Simulation summary

PbSe2 (lead diselenide) [#205] by SevenNet-0 (machine-learned potential) -> softest optical mode frequency at q = 0 (negative if unstable) 17.64 cm⁻¹
Cs2GeF4Br2 [#139] by DFT-PBEsol -> incompressibility 13 GPa
CsRb2BiF6 [#146] by SevenNet-0 (machine-learned potential) -> softest optical mode frequency at q = 0 (negative if unstable) 50.24 cm⁻¹
CaLaPdAg [#216] by revTPSS -> formation energy -0.40 eV atom⁻¹
SrPdNi4 [#187] by HSE12s -> calculated band gap 0.00 eV
CdGaAsSe [#160] by MACE-MPA-0 (machine-learned potential) -> elastic stiffness constant C44 18.52 GPa, VRH Poisson's ratio 0.322, longitudinal wave speed c_L in a polycrystal 3.797 km s⁻¹, S-wave velocity of the polycrystalline material 1.948 km s⁻¹, Debye temperature from elastic constants 217.2 K
monoclinic copper germanium sulfide, +1.6% uniaxial deformation along [001] by DFT-PBEsol -> atomic volume 18.0 Å³/atom
B20 cobalt monosilicide, +1.2% uniaxial deformation along [110] by GFN1-xTB (tight binding) (remark: without LO-TO splitting) -> highest-frequency Γ mode without LO–TO splitting 412 cm⁻¹ [lab value: unstrained CoSi (B20 cubic, P213): highest zone-centre phonon = 423.4 cm⁻¹ (single crystal, 40 K, inelastic neutron scattering)]
NbVN2 [#156], using the NbAlN2 cell parameters by MS-PBEl -> electronic DOS in a window of about ±0.2 eV centered on the Fermi energy 0.589 states/eV per atom, average Fermi velocity 2.874 10⁵ m/s
TiNbC2 [#187] by DFT (LDA) (remark: without LO-TO splitting) -> highest-frequency Γ mode without LO–TO splitting 683 cm⁻¹
Bi3SbS3Te3 [#6] by rVV10 -> atomic volume 31.0 Å³/atom
In7NP3As3 [#160] by PET-OMat-S+D3(BJ) (machine-learned potential) (remark: without LO-TO splitting) -> highest-frequency Γ mode without LO–TO splitting 491 cm⁻¹
SrTiSi2O7 [#63] by DFT-r2SCAN (remark: without LO-TO splitting) -> highest-frequency Γ mode without LO–TO splitting 1251 cm⁻¹
MgTiNi2 [#225] by DFT-PBEsol (remark: doubtful: two programs disagree under PBEsol) -> room-temperature resistivity 18.2 μΩ·cm
Sn4Se7S [#160] by SCAN (remark: doubtful: it includes the strain energy of another functional's geometry) -> mixing enthalpy with respect to Fd-3m SnS2 and Fd-3m SnSe2 2.816 meV/atom
TaPt [#123] by DFT (LDA) -> electronic DOS in a window of about ±0.2 eV centered on the Fermi energy 0.547 states/eV per atom, average Fermi velocity 6.435 10⁵ m/s, Voigt–Reuss–Hill shear modulus 136.2 GPa, Hill-averaged Young's modulus 353.0 GPa, elastic stiffness constant C11 528.7 GPa, elastic stiffness constant C12 114.1 GPa